{"compound": "ordered Ga₀.₈Al₀.₂P₀.₄As₀.₆", "space_group": "R3m, rhombohedral", "system": "(0001)-plane biaxial strain: -1.5%", "method": "PET-OMat-S+D3(BJ) (machine-learned potential)", "atomic volume [Å^3/atom]": 21.3}
{"compound": "LaNbSe₄", "space_group": "I4₁/a, tetragonal", "system": "(001)-plane biaxial strain: -3%", "method": "PET-MAD-S 1.6 (machine-learned potential)", "atomic volume [Å^3/atom]": 27.9}
{"compound": "LiS", "space_group": "P6₃/mmc, hexagonal", "method": "BLYP", "atomic volume [Å^3/atom]": 17.5}
{"compound": "ordered Sn₀.₄Si₀.₆", "space_group": "Imm2, orthorhombic", "method": "GFN1-xTB (tight binding)", "atomic volume [Å^3/atom]": 25.7}
{"compound": "rock-salt LiF", "system": "-0.8% strain applied along the [001] axis", "method": "DFT-LDA", "atomic volume [Å^3/atom]": 7.4, "observed": "unstrained LiF (Fm-3m): volume 8.17 Å³/atom (diffraction)"}
{"compound": "pyrite-type RuS₂", "system": "(001)-plane biaxial strain: -1.5%", "method": "r²SCAN", "atomic volume [Å^3/atom]": 14.5, "observed": "unstrained RuS2 (Pa-3): volume 14.72 Å³/atom (diffraction)"}
{"compound": "Pb2AlNbO6", "space_group": "P4/mmm", "method": "LAK", "atomic volume [Å^3/atom]": 12.6}
{"compound": "β-TiPt", "method": "CHGNet 0.3.0 (machine-learned potential)", "atomic volume [Å^3/atom]": 16.1, "observed": "volume 16.26 Å³/atom (diffraction)"}
{"compound": "La₂SSe₂", "space_group": "P6̄m2, hexagonal", "system": "(101̄0)-plane biaxial strain: -2.4%", "method": "PET-MAD-S 1.6+D3(BJ) (machine-learned potential)", "atomic volume [Å^3/atom]": 33.4}
{"compound": "GaBP₂", "space_group": "R3m, rhombohedral", "method": "r²SCAN", "atomic volume [Å^3/atom]": 15.8}
{"compound": "ordered Si₀.₇₅Ge₀.₂₅O₂", "space_group": "Pmmm, orthorhombic", "method": "GGA-PBEsol", "atomic volume [Å^3/atom]": 8.3}
{"compound": "cubic BAs", "space_group": "F-43m", "method": "RPBE", "atomic volume [Å^3/atom]": 14.5, "observed": "volume 13.63 Å³/atom (diffraction)"}
{"compound": "LiInO₂", "space_group": "P6̄m2, hexagonal", "system": "under a pressure of 4 GPa, starting symmetry P6̄m2", "method": "MACE-MPA-0 (machine-learned potential)", "atomic volume [Å^3/atom]": 12.4}
{"compound": "Co₂AgAu", "space_group": "P6̄m2, hexagonal", "system": "+2.25% strain applied along the [11̄00] axis", "method": "MACE-MPA-0 (machine-learned potential)", "atomic volume [Å^3/atom]": 14.9}
{"compound": "Cd2STe", "space_group": "P3m1", "method": "MACE-MPA-0 (machine-learned potential)", "atomic volume [Å^3/atom]": 31.5}
{"compound": "Co2NiSi6", "space_group": "Immm", "system": "at 15 GPa", "method": "GFN1-xTB (tight binding)", "atomic volume [Å^3/atom]": 12.8}